Simulation summary

Calculations on substitutional P on the Se site (next to 3 Cd and 3 Pb) in CdPb4Se2Te3 [Cm, no. 8] (substitution level 1/6) with DFT-HSE06 yield a calculated largest eigenvalue gap in the neighborhood of the Fermi level of 0.728 eV and a calculated E_gap (HOMO-LUMO) of 0.000 eV.

With DFT-HSE06, we obtain for substitutional Re on the Zr site in c-Zr3N4 (substitution level 1/12) a calculated largest eigenvalue gap in the neighborhood of the Fermi level of 0.698 eV, a calculated E_gap (HOMO-LUMO) of 0.698 eV, a cell spin magnetic moment of 1 μB and a maximum spin magnetic moment on a single atom of 0.671 μB. Experiment gives undoped Zr3N4 (cubic (c-Zr3N4), I-43d) a band gap of 1.6 eV.

Calculations on substitutional Cd on the In site in Al5InP2Sb4 [P1, no. 1] (substitution level 1/4) with DFT-HSE06 yield a calculated largest eigenvalue gap in the neighborhood of the Fermi level of 0.769 eV and a calculated E_gap (HOMO-LUMO) of 0.000 eV.

With AM05, we obtain for Al6P2As3Sb [Pmm2, no. 25] a calculated largest eigenvalue gap in the neighborhood of the Fermi level of 0.871 eV and a calculated E_gap (HOMO-LUMO) of 0.871 eV.

With MS1, we obtain for AlInMgTe4 [I-4, no. 82] a calculated largest eigenvalue gap in the neighborhood of the Fermi level of 1.783 eV and a calculated E_gap (HOMO-LUMO) of 1.783 eV.

With r2SCAN+D3(BJ)-ATM, we obtain for zircon-type ScVO4 [I41/amd] a calculated largest eigenvalue gap in the neighborhood of the Fermi level of 3.090 eV and a calculated E_gap (HOMO-LUMO) of 3.090 eV. As measured, it has an optical gap of 3.49 eV (77 K, lowest band of the luminescence excitation spectrum).

Calculations on substitutional Rh on the Al site in chalcopyrite AlAgS2 (substitution level 1/8) with DFT-HSE06 (remark: doubtful) yield a calculated largest eigenvalue gap in the neighborhood of the Fermi level of 0.860 eV. Measurements on undoped AlAgS2 (I-42d) find a band gap of 3.13 eV (single crystal, room-temperature gap).

With DFT-HSE06, we obtain for Se substituting for Cu in SrCu2O2 [Fddd] (1 in 12) a calculated largest eigenvalue gap in the neighborhood of the Fermi level of 1.876 eV, a calculated E_gap (HOMO-LUMO) of 0.166 eV, a cell spin magnetic moment of 1 μB and a maximum spin magnetic moment on a single atom of 0.324 μB. When SrCu2O2 (phase not stated) is measured, the band gap is 3.3 eV (approximate, p-type).